Computed values

DFT-PBEsol gives the (100) surface of YWN₃ [No. 40] (7.5 Å thin film) a theoretical electronic band gap of 1.96 eV.

hybrid DFT (HSE06) predicts that the point defect N(O) (site 1 of 3) in Mg₅ZnO₆ [No. 155] (1 in every 24 substituted) (remark: doubtful: it includes the strain energy of another functional's geometry) has an energy of substitution of 6.04 eV.

hybrid DFT (HSE06) gives CsLiCuAgBr₄ [No. 5] an excess enthalpy over a mechanical mixture of I222 CsLiCu₂Br₄ and I222 CsLiAg₂Br₄ of 1.197 meV/atom.

r2SCAN+rVV10 predicts that the point defect Pt(Pd) (9-fold site) in CaPd₄Ga₆ [No. 187] (1 in every 12 substituted) has a density of states within about 0.4 eV of the Fermi energy of 0.338 states/eV per atom.

SOGGA gives NiAs-type IrSn [No. 194] a density of states within about 0.2 eV of the Fermi energy of 0.390 states/eV per atom and an average band velocity magnitude at EF of 8.046 10⁵ m/s.

hybrid DFT (HSE06) predicts that the point defect Ta(Ti) (site 1 of 2) in Ti₃Rh [No. 63] (1 in every 24 substituted) has a density of states within about 0.4 eV of the Fermi energy of 0.568 states/eV per atom.

MACE-MPA-0+D3(BJ) (machine-learned potential) gives the point defect N(P) in Cd₃PCl₃ [No. 6] (1 in every 4 substituted) an energy of substitution of 1.12 eV.

AM05 predicts that the point defect In(V) in A15 V₃Sn (1 in every 24 substituted) (remark: doubtful: it includes the strain energy of another functional's geometry) has an energy of substitution of 0.95 eV.

HSE03 gives a sheet of RhPCl2 (remark: doubtful) an electron affinity of 4.69 eV.

hybrid DFT (HSE06) gives BiBO₃ [No. 14] a unit cell dimension a of 6.631 angstrom, a unit-cell edge length b of 5.069 angstrom and a length of lattice vector c of 8.418 angstrom. When BiBO3 (P21/c) is measured, a = 6.585, b = 5.027, c = 8.349 Å (experimental cell quoted from Z. Naturforsch. B 59, on the paper's own axes).

DFT (r2SCAN) gives the neutral point defect V(Cd) in sodalite-type Cd₄Al₆O₁₂S (46-atom supercell) a theoretical maximum gap around the Fermi energy of 2.712 eV and a theoretical HOMO-LUMO gap of 0.000 eV.

hybrid DFT (HSE06) predicts that a (111)-oriented film of La₆In₂N (slab thickness of about 12 Å, indexed in the ordered cell, In atoms nearest the surface replaced with Ga) has a density of states within about 0.2 eV of the Fermi energy of 0.846 states/eV per atom.

r2SCAN+SOC gives the point defect In(Ga) (4-fold site) in Sr₂Zn₄Ga₃Ge [No. 21] (1 in every 9 substituted) (remark: doubtful: it includes the strain energy of another functional's geometry) an energy of substitution of 0.14 eV.

AM05 predicts that Mg₄TiIn [No. 38] (remark: doubtful: it includes the strain energy of another functional's geometry) has an excess enthalpy over a mechanical mixture of Amm2 Ti₅In and Amm2 Mg₅In of 129 meV/atom.

HSEsol predicts that HfSbTe [No. 71] has a theoretical electronic band gap of 0.00 eV.

DFT (r2SCAN) gives the point defect Sn(Bi) (site 1 of 3) in HfZr₃Bi₄ [No. 59] (1 in every 16 substituted) a unit cell dimension a of 5.627 angstrom, a unit-cell edge length b of 11.25 angstrom, a length of lattice vector c of 6.450 angstrom, an average bond length at the dopant site (10 nearest neighbors) of 3.252 angstrom and a ΔV/V (per-atom volumes) of -1.321 %.